Calculated properties

Crystal, Space group, System, Method, Remark, Result, observed
clinohedrite (CaH₂ZnSiO₅), -, -, r2SCAN+D3(BJ)-ATM, -, theoretical maximum gap around the Fermi energy 4.388 eV; theoretical highest occupied to lowest unoccupied eigenvalue gap 4.388 eV, -
Ag4Hg2Sn2SOTe6, Cm, -, SevenNet-0 (machine-learned potential), -, volume 31.3 Å³/atom, -
beryllium telluride, P4₂/mnm, "iodine substituting for tellurium, sublattice concentration 1/16", GGA-PBEsol, -, ΔE_sub 1.70 eV, -
L21 MnCu₂Al (110), -, 4.1 Å thick film, r²SCAN, -, magnetic moment 1.15 Bohr magnetons per atom, -
CsRbTe₃ (110), Cmc2₁, 20.5 Å thick film, r²SCAN, -, electron affinity 3.08 eV, -
Mn₂CuAs₂O₈ (001), P-1, 6.2 Å thick film, r²SCAN, -, surface formation energy 0.41 J m⁻², -
CsMnF₄, P4/n, "neutral manganese vacancy defect, supercell size: 24 atoms", HSE06, "doubtful: the cell, or its vacuum, may be too small for this result", theoretical maximum gap around the Fermi energy 2.928 eV; theoretical highest occupied to lowest unoccupied eigenvalue gap 2.928 eV, -
Ta3WMo4, P4/mmm, -, GGA-PBEsol, -, density of states within about 0.4 eV of the Fermi energy 0.557 states/eV per atom, -
HfTaN, P4/nmm, -, MACE-MPA-0 (machine-learned potential), without LO-TO splitting, highest phonon wavenumber at q = 0 (without LO–TO splitting) 528 cm⁻¹, -
Hf₂Ni₂Sn (100), P4₂/mnm, 3.5 Å thick film, PBEsol+DMFT, -, maximum dynamically screened moment of a d shell in the paramagnetic state 0.071 μB; max. instantaneous d moment 1.041 μB; quasiparticle mass renormalization 1.100, -
Pd₃Ag, P6₃/mmc, -, r2SCAN+rVV10, -, density of states within about 0.2 eV of the Fermi energy 1.140 states/eV per atom, -
Ca₂MgZn₃, R-3m, "neutral calcium-on-magnesium antisite, supercell size: 24 atoms", HSE06, -, density of states within about 0.4 eV of the Fermi energy 0.484 states/eV per atom, -
RhPd₃ (100), I4/mmm, 3.9 Å thick film, HSE06, -, density of states within about 0.2 eV of the Fermi energy 0.526 states/eV per atom; spin polarisation in the vicinity of the Fermi level -45.19 %; maximum local spin moment 1.706 μB, -
nickel pyrovanadate, C2/m, "sulfur substituting for oxygen (2-fold site), sublattice concentration 1/21", B3LYP, -, theoretical maximum gap around the Fermi energy 2.642 eV; theoretical highest occupied to lowest unoccupied eigenvalue gap 2.642 eV; net magnetic moment of the simulation cell (spin only) 12 μB; maximum local spin moment 1.736 μB, -
LaAgZn2, Fm-3m, "(110) surface, 9.7 Å film", HISS, -, density of states within about 0.2 eV of the Fermi energy 0.634 states/eV per atom, -
Zr₅Ti₃Au₂Ag₂, Imm2, -, PET-OMat-S (machine-learned potential), -, bulk modulus B 106 GPa, -
Ga₄Si₂TeSe, I-4, -, MS-PBEl, -, formation energy per atom -0.14 eV atom⁻¹, -
RuIr2NiAl4, P4mm, "neutral Ru-on-Ir antisite (14-fold site), 32-atom cell", HISS, -, density of states within about 0.4 eV of the Fermi energy 0.158 states/eV per atom, -
CoPd2Al3, P4/mmm, "Au substituting for Co, 1 in 4", r²SCAN, doubtful, net magnetic moment of the simulation cell (spin only) 3.412 μB, -
VWTaC₃, P3m1, "tin substituting for vanadium, sublattice concentration 1/4", WC, doubtful: it includes the strain energy of another functional's geometry, ΔE_sub 5.74 eV, -
MgZnSe₂ (010), Pna2₁, 8.2 Å thick film, r²SCAN, -, electron affinity 3.27 eV, -
Ta₂Co₂AlSb, I-42d, "neutral aluminum vacancy defect, 24-site supercell, all Δμ = 0 relative to the elemental phases", r²SCAN, -, defect formation energy 5.30 eV, -
SmRu2Ge2, I4/mmm, -, GGA-PBEsol, -, volume 17.9 Å³/atom, volume 17.88 Å³/atom (diffraction)
BaLa₂Zn₃ (101), P4/mmm, 14.3 Å thick film, HISS, -, density of states within about 0.2 eV of the Fermi energy 0.771 states/eV per atom, -
Sc₂Zn₂Sn, -, "(100) surface slab, thickness: approx. 10 Å, indexing: ordered cell", GGA-PBEsol, -, E_vac − EF 3.56 eV, -
TiCuSb, I4/mmm, -, r²SCAN, -, density of states within about 0.4 eV of the Fermi energy 0.599 states/eV per atom, -
bismuth oxytelluride, I4/mmm, "germanium substituting for tellurium, sublattice concentration 1/5", HSE06, -, "unit-cell edge length c 13.24 angstrom; ⟨dNN⟩ (dopant site, 22-fold coordination) 3.807 angstrom; relative change in mean atomic volume 4.833 %", -
Pd₃NiSe₈, C2/m, "sulfur substituting for selenium (site 2 of 3), sublattice concentration 1/24", OFR2, doubtful: it includes the strain energy of another functional's geometry, ΔE_sub 0.05 eV, -
CrFe₂AlC, P4/mmm, "osmium substituting for iron, sublattice concentration 1/12", SOGGA, -, density of states within about 0.4 eV of the Fermi energy 0.908 states/eV per atom; spin polarisation in the vicinity of the Fermi level -17.93 %; net magnetic moment of the simulation cell (spin only) 20.07 μB; maximum local spin moment 1.469 μB, -
ScAgSn, P6₃mc, "indium substituting for tin, sublattice concentration 1/12", HISS, -, density of states within about 0.4 eV of the Fermi energy 0.141 states/eV per atom, -
Sc₂Cu₂Zn₃ (100), C2/m, 8.3 Å thick film, LDA, doubtful: it includes the strain energy of another functional's geometry, surface formation energy 1.85 J m⁻², -
CuSnS₃, P2₁/m, -, rev-vdW-DF2, -, formation energy per atom -0.30 eV atom⁻¹, -